Simulation summary

## InB$_3$O$_6$ in C2
r2SCAN meta-GGA results
volume: 12.0 Å³ per atom

## Na$_2$CaP$_4$O$_{12}$ in P4/nbm
PBE0 results
volume: 12.3 Å³ per atom
observed: volume = 11.83 Å³/atom (diffraction)

## Sm$_2$Pd$_4$Ga$_3$ in Cmce
r2SCAN meta-GGA results
volume: 18.3 Å³ per atom

## HgZn3Se4 in Pmn21
r²SCAN+rVV10 results
volume: 23.9 Å³ per atom

## RaTi$_5$O$_{11}$ in P2$_1$/c
r²SCANh results
volume: 11.9 Å³ per atom

## Na$_2$In$_2$GeS$_6$ in Cc
r²SCAN+rVV10 results
volume: 25.0 Å³ per atom
observed: volume = 25.07 Å³/atom (293 K, diffraction)

## In4SbAs3 in P-43m
r²SCAN+rVV10 results
volume: 29.7 Å³ per atom

## Nb$_3$AuZn in P2$_1$3
r2SCAN meta-GGA results
volume: 16.9 Å³ per atom

## Y$_2$Ge in P$\bar{6}$2m
DFT (PBEsol) results
volume: 24.7 Å³ per atom

## Zr$_6$ON in R32
r2SCAN meta-GGA results
volume: 18.1 Å³ per atom

## Cu$_2$CdO$_4$ in I4$_1$/a
r²SCANh results
volume: 10.6 Å³ per atom

## Ba$_2$CaCoNb$_2$F$_{14}$ in C2/c
r²SCAN+U results
volume: 14.5 Å³ per atom

## Y$_3$P$_2$Se in P$\bar{3}$m1
r2SCAN meta-GGA results
volume: 23.3 Å³ per atom

## ThH2I2 in R-3m
r²SCAN+D4 results
volume: 24.4 Å³ per atom

## Cu$_2$ZnSiTeSe$_3$ in Cm
r2SCAN meta-GGA results
volume: 22.4 Å³ per atom

## Sc$_2$MgO in R$\bar{3}$m
r2SCAN meta-GGA results
volume: 17.2 Å³ per atom